{"formula": "GaInTe2", "sg": "P4/mmm", "xc": "DFT (PBE)", "a [Å]": 4.327, "unit cell dimension c [Å]": 6.132, "ρ [g/cc]": 6.361, "avg. NN distance r_NN [Å]": 3.060}
{"formula": "AuAlAsI", "sg": "R3m", "xc": "DFT (PBE)", "a [Å]": 4.181, "unit cell dimension c [Å]": 22.54, "ρ [g/cc]": 6.216, "avg. NN distance r_NN [Å]": 2.508, "shortest Au–neighbor distance in the first coordination shell [Å]": 2.417, "maximum first-shell bond length around gold [Å]": 2.417}
{"formula": "IrVSi2", "sg": "Pmc21", "xc": "DFT (r2SCAN)", "a [Å]": 3.885, "b-axis length [Å]": 4.538, "unit cell dimension c [Å]": 6.076, "ρ [g/cc]": 9.280, "avg. NN distance r_NN [Å]": 2.343, "shortest Si–neighbor distance in the first coordination shell [Å]": 2.341}
{"formula": "SnFe6As", "sg": "P-6m2", "case": "biaxially strained by -3% in the (0001) plane", "xc": "DFT (PBE)", "a [Å]": 5.186, "unit cell dimension c [Å]": 4.386, "ρ [g/cc]": 8.595, "avg. NN distance r_NN [Å]": 2.501, "shortest Fe–neighbor distance in the first coordination shell [Å]": 2.434, "maximum first-shell bond length around iron [Å]": 2.752}
{"formula": "Rb4MnCo3F12", "sg": "Cmmm", "xc": "PBE+U", "a [Å]": 8.499, "b-axis length [Å]": 16.65, "unit cell dimension c [Å]": 4.217}
{"formula": "CdHgSSe", "sg": "P3m1", "case": "-1.6% uniaxial strain along [0001]", "xc": "DFT (PBEsol)", "a [Å]": 4.260, "unit cell dimension c [Å]": 6.801, "ρ [g/cc]": 6.589, "avg. NN distance r_NN [Å]": 2.558, "shortest Cd–neighbor distance in the first coordination shell [Å]": 2.525, "maximum first-shell bond length around cadmium [Å]": 2.613}
{"formula": "CuAgWTi", "sg": "P4mm", "xc": "DFT (PBEsol)", "a [Å]": 3.200, "unit cell dimension c [Å]": 5.843, "ρ [g/cc]": 11.19, "avg. NN distance r_NN [Å]": 2.657}
{"formula": "fluorite-type PtGa2", "sg": "Fm-3m", "xc": "DFT (PBEsol)", "a [Å]": 5.920, "ρ [g/cc]": 10.71, "avg. NN distance r_NN [Å]": 2.564, "experiment": "a = 5.923 Å (cubic)"}
{"formula": "CuAsF4", "sg": "Cmmm", "case": "under 12 GPa", "xc": "DFT (PBEsol)", "a [Å]": 6.429, "b-axis length [Å]": 6.405, "unit cell dimension c [Å]": 3.439, "ρ [g/cc]": 5.029, "avg. NN distance r_NN [Å]": 1.963, "As-site bond length averaged over the 6 nearest neighbours [Å]": 2.068}
{"formula": "TaVC2", "sg": "P-6", "xc": "DFT (PBE)", "a [Å]": 5.091, "unit cell dimension c [Å]": 5.883, "ρ [g/cc]": 9.654, "avg. NN distance r_NN [Å]": 2.072, "shortest Ta–neighbor distance in the first coordination shell [Å]": 2.164, "maximum first-shell bond length around tantalum [Å]": 2.201}
{"formula": "Sc4YN5", "sg": "I4/mmm", "xc": "DFT (PBEsol)", "a [Å]": 3.232, "unit cell dimension c [Å]": 22.74, "ρ [g/cc]": 4.737, "avg. NN distance r_NN [Å]": 2.213}
{"formula": "BiGaAu2Nd2", "sg": "P-6m2", "xc": "DFT (PBEsol)", "a [Å]": 4.702, "unit cell dimension c [Å]": 7.526, "ρ [g/cc]": 11.07, "avg. NN distance r_NN [Å]": 2.883}
{"formula": "In2GaAlS6", "sg": "P-6m2", "case": "at 0.5 GPa", "xc": "DFT (r2SCAN)", "a [Å]": 3.946, "unit cell dimension c [Å]": 15.41, "ρ [g/cc]": 4.144, "avg. NN distance r_NN [Å]": 2.437, "shortest Al–neighbor distance in the first coordination shell [Å]": 2.278, "maximum first-shell bond length around aluminum [Å]": 2.455}
{"formula": "ZnS", "sg": "P63mc", "case": "biaxially strained by -1% in the (0001) plane", "xc": "DFT (PBEsol)", "a [Å]": 3.751, "unit cell dimension c [Å]": 49.85, "ρ [g/cc]": 4.263, "avg. NN distance r_NN [Å]": 2.308, "shortest S–neighbor distance in the first coordination shell [Å]": 2.308, "maximum first-shell bond length around sulfur [Å]": 2.320, "experiment": "unstrained ZnS (16-layer polytype, P63mc): a = 3.82, c = 50.08 Å (diffraction); unstrained ZnS (phase not stated): density 4.1 g/cm³"}
{"formula": "CaFe2O4", "sg": "Cmcm", "xc": "DFT (PBEsol)", "a [Å]": 3.057, "b-axis length [Å]": 9.577, "unit cell dimension c [Å]": 9.732, "ρ [g/cc]": 5.030, "avg. NN distance r_NN [Å]": 1.985, "shortest O–neighbor distance in the first coordination shell [Å]": 1.886, "experiment": "CaFe2O4 (Pnma): density 4.68 g/cm³"}
{"formula": "NiFeN", "sg": "P4/mmm", "case": "biaxially strained by +1% in the (001) plane", "xc": "DFT (PBE)", "a [Å]": 2.833, "unit cell dimension c [Å]": 3.706, "ρ [g/cc]": 7.175, "avg. NN distance r_NN [Å]": 1.903, "shortest Ni–neighbor distance in the first coordination shell [Å]": 1.853, "maximum first-shell bond length around nickel [Å]": 1.853, "experiment": "unstrained NiFeN (filled-up AuCu I type (tP3), P4/mmm): a = 2.83, c = 3.713 Å"}
{"formula": "In8TeSeS6", "sg": "Cm", "xc": "DFT (PBE)", "a [Å]": 10.05, "b-axis length [Å]": 8.168, "unit cell dimension c [Å]": 11.86, "ρ [g/cc]": 4.915, "avg. NN distance r_NN [Å]": 2.581, "lattice angle β of the conventional cell [°]": 113.9}
{"formula": "O3-type CrNaS2", "xc": "DFT (PBEsol)", "a [Å]": 3.538, "unit cell dimension c [Å]": 19.24, "ρ [g/cc]": 3.322, "avg. NN distance r_NN [Å]": 2.506, "experiment": "a = 3.53, c = 19.57 Å (F5_1 type), density 3.3 g/cm³ (caswellsilverite, calculated from cell, X-ray)"}
{"formula": "In2Al2PBi3", "sg": "Pmm2", "case": "biaxially strained by -1.2% in the (010) plane", "xc": "DFT (PBEsol)", "a [Å]": 4.418, "b-axis length [Å]": 8.999, "unit cell dimension c [Å]": 6.213, "ρ [g/cc]": 6.329, "avg. NN distance r_NN [Å]": 2.609, "shortest Bi–neighbor distance in the first coordination shell [Å]": 2.715}
{"formula": "LiSbHf2O6", "sg": "I-42m", "xc": "DFT (PBEsol)", "a [Å]": 5.561, "unit cell dimension c [Å]": 8.154, "ρ [g/cc]": 7.662, "avg. NN distance r_NN [Å]": 2.131, "shortest Li–neighbor distance in the first coordination shell [Å]": 2.575, "maximum first-shell bond length around lithium [Å]": 2.780}
{"formula": "Al3In3PAs5", "sg": "P3m1", "case": "biaxially strained by +1.5% in the (0001) plane", "xc": "DFT (LDA)", "a [Å]": 4.165, "unit cell dimension c [Å]": 19.96, "ρ [g/cc]": 4.602, "avg. NN distance r_NN [Å]": 2.484, "shortest In–neighbor distance in the first coordination shell [Å]": 2.579, "maximum first-shell bond length around indium [Å]": 2.619}
{"formula": "Be3Cd3S5Se", "sg": "P3m1", "case": "ε_[0001] = +1%, uniaxial", "xc": "DFT (r2SCAN)", "a [Å]": 3.793, "unit cell dimension c [Å]": 19.46, "ρ [g/cc]": 4.134, "avg. NN distance r_NN [Å]": 2.250, "shortest Be–neighbor distance in the first coordination shell [Å]": 2.065, "maximum first-shell bond length around beryllium [Å]": 2.310}
{"formula": "AlGa3InY3N8", "sg": "Pm", "xc": "DFT (PBE)", "a [Å]": 6.030, "b-axis length [Å]": 3.479, "unit cell dimension c [Å]": 11.08, "ρ [g/cc]": 5.213, "avg. NN distance r_NN [Å]": 2.029, "lattice angle β of the conventional cell [°]": 90.22}
{"formula": "Cu4Ni2Co", "sg": "Imm2", "case": "ε_[010] = +1.5%, uniaxial", "xc": "DFT (PBE)", "a [Å]": 2.491, "b-axis length [Å]": 3.691, "unit cell dimension c [Å]": 17.55, "ρ [g/cc]": 8.859, "avg. NN distance r_NN [Å]": 2.469, "shortest Co–neighbor distance in the first coordination shell [Å]": 2.456}